Calculated properties

At the DFT-PBE level, AlB5N6 (P3m1) (uniaxial strain ∥ [1-100]: +2%, transverse dimensions constant) shows an avg. NN distance r_NN of 1.584 angstrom, a min. Al–1NN distance of 1.749 angstrom and a distance from Al to its farthest first-shell neighbor of 1.912 angstrom.
At the PBEsol+D3(BJ)-ATM level, LiZrNbAg (Pmm2) (-1% biaxial strain parallel to (100)) shows a theoretical E_gap of 0.00 eV.
According to DFT-PBEsol, MgAl2HfO6 (R32) has an electron effective mass of 0.47 m_e.
At the r2SCAN+D3(BJ) level, 2H-SnS2 shows a theoretical direct gap E_g,dir of 2.248 eV. In the lab, it shows a smallest direct gap of 2.88 eV (optical measurement).
According to DFT-PBE, Cu2ZnSiO4 (P-3m1) has a V/N of 11.1 Å³ per atom.
At the HSE06@PBE level, a 2D form of ordered WS0.5Se1.5 (uniaxial strain of +1.6% in the sheet plane, transverse to the shortest primitive vector) shows a theoretical direct gap E_g,dir of 1.964 eV.
At the PET-OMat-S (machine-learned potential) level, LaPt (Cmcm) shows a V/N of 25.5 Å³ per atom.
According to DFT-PBE, wurtzite CdS (P63mc) has an a of 4.203 angstrom, a lattice constant c of 6.840 angstrom, a crystal density of 4.584 g/cm^3, an avg. NN distance r_NN of 2.569 angstrom and a shortest distance between cadmium and a neighbouring atom of 2.569 angstrom. Experimentally, it has a = 4.139, c = 6.719 Å (X-ray diffraction) and a density of 4.9 g/cm³ (greenockite, 298 K, specific gravity).
According to DFT-PBE, 24R-SiC (R3m) (+2.4% biaxial strain in the (0001) plane) has a V/N of 11.0 Å³ per atom. In the lab, unstrained SiC (24-layer polytype, R3m) shows a volume of 10.37 Å³/atom (diffraction).
At the PBE+D3(BJ) level, ReSSe (P-3m1) shows a ΔE_f of -0.27 eV/atom.
At the PBE+D3(BJ) level, Na5LiSe6 (P-62m) (+1.6% uniaxial strain parallel to [001]) shows a theoretical E_gap of 0.00 eV.
At the DFT-r2SCAN level, ordered Mg0.25Cd0.75S (Pm) shows a ΔE_f of -1.01 eV/atom.
According to PBEsol+D3, LiInO2 (P4/mmm) (remark: doubtful: it includes the strain energy of another functional's geometry) has a ΔE_f of -1.45 eV/atom.
According to DFT-r2SCAN, TiC3O8 (C2) has a V/N of 8.9 Å³ per atom.
According to LDA (VWN), Cu9In2Sn (P-3m1) has a DOS near E_F (about ±0.4 eV) of 0.281 states/eV per atom.
According to DFT-PBE, Sc2GaAl3N6 (Cm) (+1% biaxial strain in the (100) plane) has an electron effective mass of 0.32 m_e.
At the PET-MAD-S 1.6+D3(BJ) (machine-learned potential) level, ordered W0.75Mo0.25S1.5Se0.5 (Imm2) (+1% biaxial strain parallel to (010)) shows a V/N of 18.9 Å³ per atom.
According to PBE+D3(BJ), Bi2Te3 (R-3m) has an incompressibility of 38 GPa. As measured, it has a bulk modulus of 37.4 GPa (at room temperature).
At the MACE-MPA-0 (machine-learned potential) level, MnS (P6_3/mmc) (P = 15 GPa) (remark: doubtful: it relaxed to a cell whose proportions differ from the given one's by over 8%) shows a V/N of 12.1 Å³ per atom. Measurements on MnS (F-43m) at ambient pressure find a volume of 21.95 Å³/atom (diffraction).
At the revPBE level, ordered Si0.5Ge0.5 (R-3m) (+2% biaxial strain parallel to (0001)) (remark: doubtful: the gap is so narrow that the bands may be crossed or inverted) shows a theoretical direct gap E_g,dir of 0.138 eV.
At the MACE-MPA-0+D3(BJ) (machine-learned potential) level, Cs2SeBr6 (Fm-3m) (+1.2% uniaxial strain parallel to [111]) shows an elastic strain energy of 0.305 meV per atom and a uniaxial stress σ (positive in tension) of 0.229 GPa.
At the SevenNet-l3i5 (machine-learned potential) level, Pb3HfZr2O9 (P3m1) shows a Hill shear modulus of 49.46 GPa, a VRH-averaged elastic modulus E of 129.9 GPa, a c11 of 210.9 GPa, a c12 of 88.32 GPa, a c13 of 71.49 GPa and a c33 of 170.7 GPa.
At the MACE-MPA-0 (machine-learned potential) level, YGa2AlAs4 (Pm) shows a minimum optical phonon frequency ω_min at the Γ point (imaginary modes negative) of 13.84 1/cm.
At the SCAN level, a 2D form of GeBi2Te4 (-1% uniaxial strain along the shortest lattice vector) (remark: doubtful) shows an IP of 4.76 eV.